| Compound | Symmetry | Case | Functional | Remark | Result | measured |
|---|---|---|---|---|---|---|
| calcium digermanide (CaGe2) | P-3m1 | Na substitutional on Ca, 1 in 9 | MACE-MPA-0 (machine-learned potential) | - | substitutional energy 1.12 eV | - |
| InGaSc3N5 | Fmm2 | - | DFT (PBEsol) | - | mean atomic volume 11.2 A^3/atom | - |
| strontium dichloride (SrCl2) | Pnnm | (100) surface, 6.6 Å film | HSE06@PBE | - | theoretical smallest valence-to-conduction band gap at the same k-point 6.426 eV | bulk SrCl2 (Fm-3m): band gap = 7.5 eV |
| Al3Ga3As3Sb2P | P31m | - | DFT (LDA) | - | bulk modulus B 70 GPa | - |
| Zr3CN2 | P-3m1 | neutral antisite N on the C sublattice, 36-atom cell | AM05 | - | density of electronic states g(E) within roughly 0.4 eV on either side of the Fermi level 0.276 states/eV per atom | - |
| Al8Cu2AuAg | C222 | - | DFT (PBEsol) | - | mean nearest-neighbour (NN) distance of silver for a coordination number of 10 2.696 angstrom | - |
| SbAsF6 | Pm | Si substitutional on As, 1 in 4 | HSE06@PBE | - | theoretical largest gap near EF 3.165 eV; theoretical gap between the highest occupied and lowest unoccupied levels 3.165 eV; cell spin magnetic moment 1 μ_B; largest on-site spin moment 0.349 μ_B | - |
| BAlN2 | P-4m2 | under -1% of biaxial strain in the (001) plane (on the ordered crystal's own axes) | WC | - | theoretical largest gap near EF 3.045 eV; theoretical gap between the highest occupied and lowest unoccupied levels 3.045 eV | - |
| ferroelectric lithium metatantalate | R3c | Zr substitutional on Ta, 1 in 8 | hybrid DFT (HSE06) | - | theoretical largest gap near EF 4.924 eV; theoretical gap between the highest occupied and lowest unoccupied levels 0.000 eV; cell spin magnetic moment 1 μ_B; largest on-site spin moment 0.156 μ_B | undoped LiTaO3 (R3c): band gap = 4.71 eV (UV absorption edge) |
| Zn5Mg3O8 | Amm2 | neutral O vacancy (site 5 of 5), 32-atom cell | DFT (PBE) | - | theoretical largest gap near EF 2.118 eV; theoretical gap between the highest occupied and lowest unoccupied levels 2.118 eV | - |
| MoAl2 | Cmmm | (010) surface, 18.2 Å film | PW91 | - | workfunction 4.40 eV | - |
| GaAlAg2Te4 | I-4 | - | DFT (PBE) | - | vL (polycrystal) 3.433 km s⁻¹; S-wave velocity of the polycrystalline material 1.756 km s⁻¹; Debye temperature derived from elastic moduli 185.4 K | - |
| rhombohedral tetraaluminium tricarbide | - | neutral C self-interstitial, 28-atom cell, C-rich | RPBE | doubtful: it includes the strain energy of another functional's geometry | E_form 4.01 eV | - |
| HgCd2S3 | Cm | Cl substitutional on S (next to 2 Cd and 2 Hg), 1 in 15 | DFT (PBE) | - | lattice constant a 7.359 angstrom; lattice parameter b 12.66 angstrom; c 4.239 angstrom; average distance from the dopant site to its 4 nearest neighbors 2.905 angstrom; volumetric strain based on volume per atom 2.363 % | - |
| MoNbN2 | P-3m1 | W substitutional on Mo, 1 in 8 | SevenNet-l3i5 (machine-learned potential) | - | substitutional energy -1.27 eV | - |
| ZnHgB4C2Si2 | Pm | - | DFT (PBEsol) | - | enthalpy of formation 0.43 eV atom⁻¹ | - |
| ScBC | - | slab cut parallel to the (11-20) plane, about 7 Å thick, with Y for the outermost Sc | DFT (PBEsol) | - | workfunction 2.60 eV | - |
| AlTa(010) slab | Cmmm | 6.3 Å film | DFT (PBE) | - | nearest-neighbor distance averaged over all atoms 2.799 angstrom; film thickness t from the outermost nuclear positions 4.210 angstrom; smallest interatomic separation 2.772 angstrom | - |
| NdKO2 | R-3m | - | MACE-MPA-0 (machine-learned potential) | - | enthalpy of formation -2.75 eV atom⁻¹ | - |
| NiPdSi2 | Pmc2_1 | - | DFT (PBEsol) | - | density of electronic states g(E) within roughly 0.2 eV on either side of the Fermi level 0.259 states/eV per atom | - |
| SiPb(11-20) slab | P6_3mc | 6.6 Å film | DFT (LDA) | doubtful | density of electronic states g(E) within roughly 0.2 eV on either side of the Fermi level 0.492 states/eV per atom | - |
| Al2Ru3Nb(10-10) slab | P-3m1 | 11.3 Å film | DFT (PBE) | - | nearest-neighbor distance averaged over all atoms 2.588 angstrom; film thickness t from the outermost nuclear positions 9.791 angstrom; smallest interatomic separation 2.552 angstrom | - |
| half-Heusler NiScSb | - | - | DFT (r2SCAN) | - | lattice constant a 6.084 angstrom; density 6.649 g/cm3; nearest-neighbor distance averaged over all atoms 2.634 angstrom; smallest interatomic separation 2.634 angstrom | a = 6.065 Å (MgAgAs type (half-Heusler)) |
| NiFeB2 | Pmc2_1 | - | DFT (PBEsol) | - | density 7.363 g/cm3; nearest-neighbor distance averaged over all atoms 1.950 angstrom; lattice constant a 3.039 angstrom; lattice parameter b 3.902 angstrom; c 5.179 angstrom; mean nearest-neighbour (NN) distance of iron for a coordination number of 7 2.103 angstrom | - |
| GaSc4YN6 | P2/m | Si substitutional on N (site 2 of 4), 1 in 12 | DFT (PBEsol) | - | substitutional energy 4.82 eV | - |
| Al3Ru2 | - | slab cut parallel to the (001) plane, about 14 Å thick, with Ge for the outermost Al | revPBE | - | density of electronic states g(E) within roughly 0.2 eV on either side of the Fermi level 0.257 states/eV per atom | - |
| NiPO3 | C2/m | 2D slab, 2 layers | HSEsol | not the ground state; doubtful: the step to a band edge, which was taken from another method's bands, may not hold here | E_vac − E_VBM 8.36 eV | - |
| LiOsO3 | R-3c | (11-20) surface, 7.6 Å film | r2SCAN+rVV10 | - | density of electronic states g(E) within roughly 0.2 eV on either side of the Fermi level 0.352 states/eV per atom | - |
| Ba4Si5Ge3 | C2 | - | PET-OMat-S (machine-learned potential) | - | mean atomic volume 27.0 A^3/atom | - |
| SnPtSe2S2 | - | sheet | DFT (LDA) | doubtful: it includes the strain energy of another functional's geometry | enthalpy of mixing from the two-dimensional end members SnPtSe4 and SnPtS4 of the same structure type -8.889 meV per atom | - |
| ZnAl7Th4 | C222_1 | middle pair | PET-OMat-S (machine-learned potential) | - | energy of the pair relative to the two isolated defects 0.015 eV | - |
| elemental silicon (Si) | - | (111) surface, 12.6 Å film, hydrogen-capped | DFT (PBE) | - | EA 3.78 eV | - |